DFT results

crystal  space group  system  functional  remark  atomic volume [Å³ per atom]  expt.
lead zirconium oxide  P4mm, no. 99  +1.5% biaxial strain in the (001) plane  PBEsol  -  14.6  unstrained PbZrO3 (Pbam): volume 14.27 Å³/atom (100 K, diffraction)
TaNbN2  Pmm2, no. 25  -  LAK  -  11.2  -
TaNbMo2C2  P3m1  P3m1 order with 20% unlike pairs  LDA  -  12.8  -
Au2AgN  P4/mmm, no. 123  +1% biaxial strain in the (001) plane  PBE  -  20.5  -
Mg2PI  P3m1  -  PET-OMAD-S (machine-learned potential)  -  29.5  -
A15 Mo3Pt  Pm-3n  +1% biaxial strain in the (111) plane  PBE  -  15.8  unstrained Mo3Pt (Pm-3n): volume 15.50 Å³/atom (diffraction)
NiTi3Si4  Pm, no. 6  -  PBEsol  -  13.8  -
SbAlPAs  R3m, no. 160  -  LDA  -  25.9  -
Sn2CoMnO6  R3, no. 146  -  CHGNet 0.3.0 (machine-learned potential)  not the ground state  12.0  -
ZnMgO2  Pm, no. 6  -2% biaxial strain in the (010) plane  PET-OMat-S (machine-learned potential)  -  12.1  -
Si2GeSn  R3m, no. 160  -0.5% uniaxial strain along [0001]  PBEsol  -  24.3  -
hafnium dioxide  P42/nmc, no. 137  -  r2SCAN  -  11.1  HfO2 (P21/c): volume 11.53 Å³/atom (diffraction)
CuAu-ordered AlGaAs2  P-4m2, no. 115  -3% uniaxial strain along [100]  r²SCAN+D4  -  22.2  -
MoZr2Ti2C5  R3m, no. 160  -1.5% biaxial strain in the (0001) plane  PBEsol  -  10.8  -
tetragonal double perovskite GaSr2SbO6  -  -  PBE  -  12.7  -
titanium monosilicide  Cmmm, no. 65  -1.5% biaxial strain in the (001) plane  optB88-vdW  -  14.5  -